Calculated properties

At the r2SCAN+rVV10 level, GeSiTe3 (#1) shows a V/N of 34.5 A^3/atom.

According to r²SCAN, MgZnSe2 (I-42d) has a V/N of 24.5 A^3/atom.

At the r²SCAN level, Hf4Mn2In5 (#55) shows a V/N of 20.5 A^3/atom.

Experiment gives C5H3NI2 (Fmm2) a volume of 16.30 Å³/atom (148 K, diffraction). According to r2SCAN+rVV10, C5H3NI2 (Fmm2) has a V/N of 15.8 A^3/atom.

At the r²SCAN level, ZrPd6Bi (#225) shows a V/N of 16.6 A^3/atom.

At the r2SCAN+rVV10 level, Cs3InF6 (#225) shows a V/N of 22.4 A^3/atom.

At the r2SCAN+rVV10 level, Na2Se2O7 (P-1) shows a V/N of 13.6 A^3/atom.

At the HSE level, Ba8Bi4O17 (#8) shows a V/N of 18.0 A^3/atom.

At the r2SCAN+rVV10 level, Sc2Ti2O7 (#12) shows a V/N of 13.0 A^3/atom.

At the r2SCAN+U level, Ba16Sc7TiMo8O48 (#42) shows a V/N of 13.7 A^3/atom.

Measurements on K3Eu(PO4)2 (P21/m) find a volume of 14.08 Å³/atom (diffraction). According to r²SCAN, K3Eu(PO4)2 (P21/m) has a V/N of 14.2 A^3/atom.

At the r²SCAN level, tristrontium aluminate (#155) shows a V/N of 15.3 A^3/atom.

According to r²SCAN, Ti5N2 (#15) has a V/N of 13.1 A^3/atom.

At the r2SCAN+rVV10 level, Zr10Ga3Sb3 (#189) shows a V/N of 21.2 A^3/atom.

According to r2SCAN+rVV10, melilite-type Ba2ZnGe2O7 has a V/N of 16.0 A^3/atom.

In the lab, Zn3Mo2O9 (P21/m) shows a volume of 14.68 Å³/atom (diffraction). According to GGA-PBEsol, Zn3Mo2O9 (#11) has a V/N of 14.7 A^3/atom.

At the r²SCAN level, Fe5Ga3 (Fmm2) shows a V/N of 12.7 A^3/atom.

According to r²SCAN, Zr3CBi (#62) has a V/N of 19.5 A^3/atom.

At the r2SCAN+D4 level, AgBi2 (P31m) shows a V/N of 27.0 A^3/atom.

According to r2SCAN+rVV10, Ag2CdSnTe2Se2 (#42) has a V/N of 30.3 A^3/atom.

According to r²SCAN, GaHf6N4 (#63) has a V/N of 13.7 A^3/atom.

At the HSE level, GaZr8Ge7O32 (#82) shows a V/N of 10.4 A^3/atom.

At the r²SCAN level, Mg2C (Fm-3m) (no spin) shows a V/N of 13.3 A^3/atom.

Measurements on Ba2MgWO6 (Fm-3m) find a volume of 13.32 Å³/atom (diffraction). According to r²SCAN, cubic double perovskite barium magnesium tungstate has a V/N of 13.3 A^3/atom.

At the r²SCAN level, ZrFe2SiC (#63) shows a V/N of 12.5 A^3/atom.

At the r2SCAN+rVV10 level, monoclinic AlNbO4 (C2/m) shows a V/N of 11.7 A^3/atom.

As measured, PrCd3P3 (P63/mmc) has a volume of 23.51 Å³/atom (diffraction). According to r²SCAN, PrCd3P3 (#194) has a V/N of 24.1 A^3/atom.

Measurements on Zn3(PO4)2 (C2/c) find a volume of 12.80 Å³/atom (diffraction). According to r²SCAN, gamma-trizinc diphosphate has a V/N of 12.3 A^3/atom.

According to r2SCAN+rVV10, Li3BiBr6 (#5) has a V/N of 26.2 A^3/atom.

In experiments on CaSc2O4 (Pnma), the volume is 11.80 Å³/atom (diffraction). According to r²SCAN, calcium scandium oxide (#62) has a V/N of 11.7 A^3/atom.

At the r²SCAN level, pentasulfur hexanitride (#15) shows a V/N of 16.8 A^3/atom.

Experimentally, TlInS2 (P63/mmc) has a volume of 23.63 Å³/atom (diffraction). At the HSE06+D3 level, TlInS2-III (P63/mmc) shows a V/N of 22.9 A^3/atom.